Calculated properties

Within HSEsol, AuTlBr₃ [I4/mmm] is found to have an average volume per atom of 31.4 Å3/atom.

Within r²SCAN, Co₄LiO₈ [F-43m] is found to have a mass per unit volume of 4.97 g/cm³, a formation energy ΔEcp relative to the most competing phases of 56 meV atom⁻¹, a cohesion energy of 4.60 eV atom⁻¹ and a DOS(EF) of 0.55 per eV per atom.

WRaO₄ [I4₁/a] was studied in r²SCAN, where its net spin moment equals 0.00 μB/atom.

Pb₅As₃O₉Cl [P6₃/m] was studied in r²SCAN+rVV10, where its mass per unit volume equals 7.44 g/cm³, its formation energy ΔEcp relative to the most competing phases equals -16 meV atom⁻¹ and its cohesion energy equals 4.27 eV atom⁻¹. In the lab, it shows a density of 7.265 g/cm³ (finnemanite, single crystal).

Within r²SCAN, C15 Ir₂Pu is found to have an average volume per atom of 18.0 Å3/atom. Measurements on Ir2Pu (Fd-3m) find a volume of 17.70 Å³/atom (diffraction).

Within r²SCAN, Li7Pb2 [P-3m1] is found to have a theoretical bandgap of 0.00 eV.

Within HSE, Be2PdS3 [P42/mmc] is found to have a theoretical Eg^dir of 2.55 eV.

Within an optimally tuned hybrid (PBE-based), Pt₂SeBr₂ [I-4m2] is found to have an optimally tuned short-range exact-exchange fraction of 21.7 % and a mean-square spread of the Wannier orbital chosen for optimal tuning of 1.39 Å².